r2SCAN meta-GGA run on Ta4BeB3 (112) surface in Pmm2 finished: surface energy = 3.63 J/m²
r2SCAN meta-GGA run on Cu4Au5 in I4/mmm finished: shear modulus = 29 GPa, Young's modulus = 81 GPa
r2SCAN+rVV10 run on CeNi2Ga in Pnma finished: density = 8.44 g/cm³, energy above competing phases = 46 meV/atom, cohesive energy = 4.77 eV/atom, states at Fermi level = 0.66 per eV per atom
r2SCAN meta-GGA run on HfTiCN in R3m finished: volume = 11.0 Å³ per atom
r2SCAN meta-GGA run on PaSbO5 (031) surface in Cmce finished: surface energy = 1.19 J/m²
r2SCAN meta-GGA run on HfTi2N4 in Cmcm, dilute solid solution of yttrium finished: heat of solution of Y = -2.89 eV, heat of solution of Y at saturation = 1.34 eV, change of volume by one atom of Y = 5.0 Å³
r2SCAN+rVV10 run on Ca3Al2O6 in I4/mmm finished: volume = 11.4 Å³ per atom [observed: Ca3Al2O6 (Pm-3m): volume 13.43 Å³/atom (diffraction)]
RPBE run on KCuTe (11-24) surface in P63/mmc finished: adsorption energy of C by RPBE = 5.09 eV
RPA, on RPBE's structures run on ScIn2 in Cmmm, (010) surface, sites: 1 finished: adsorption energy of H in the RPA = -0.08 eV
r2SCAN+rVV10 run on ScGaO3 in P63cm finished: energy of formation = -3.04 eV per atom
r2SCAN meta-GGA run on SrRh6As4 in P-6m2 finished: energy of formation = -0.68 eV per atom
r2SCAN+rVV10 run on HfZrO4 (11-1) surface in P21 finished: surface energy = 1.64 J/m²
r2SCAN+rVV10 run on CoGa15Bi8P8 in C2, (021) surface finished: surface energy = 0.78 J/m²
the study of a defect (r2SCAN+rVV10, against HSE06's band edges) run on K2TeCl4 in I4/mmm, Sb on Te's site finished: defect's formation energy in mid-gap, under the growth that favours it = 1.11 eV
r2SCAN+rVV10 run on BaCaSb3 in Pnna finished: net moment = 0.00 μB per atom
r2SCAN meta-GGA run on Ba24CrHf5O36 in P-1 finished: volume = 18.1 Å³ per atom
r2SCAN, of the electrons alone, at long wavelengths run on CaGeO3 in C2/c finished: birefringence = 0.087, refractive index = 1.735
r2SCAN+rVV10 run on K3Hg8In3 in Immm, (130) surface finished: work function = 3.43 eV
r2SCAN meta-GGA run on BeAlB in F-43m finished: energy of formation = -0.09 eV per atom
r2SCAN meta-GGA run on Ca2LuNbO6 (111) surface in P21/c finished: surface energy = 1.29 J/m²
PBE0 run on Sr3PrMg8(PO4)8 in P3 finished: energy of formation = -2.81 eV per atom
r2SCAN meta-GGA run on α-BaZn2As2 in Pnma, (012) surface finished: surface energy = 0.67 J/m²
r2SCAN meta-GGA run on Sr2AlO3Br in P4/nmm finished: shear modulus = 32 GPa, Young's modulus = 77 GPa
r2SCAN, against HSE06's band edges run on TiSn7O16 in Immm, Cu at the Sn position (Cu_Sn) finished: defect's donor level, below the conduction-band bottom = 2.89 eV, defect's acceptor level, above the valence-band top = 0.87 eV, defect's deepest level, from the nearer band edge = 0.95 eV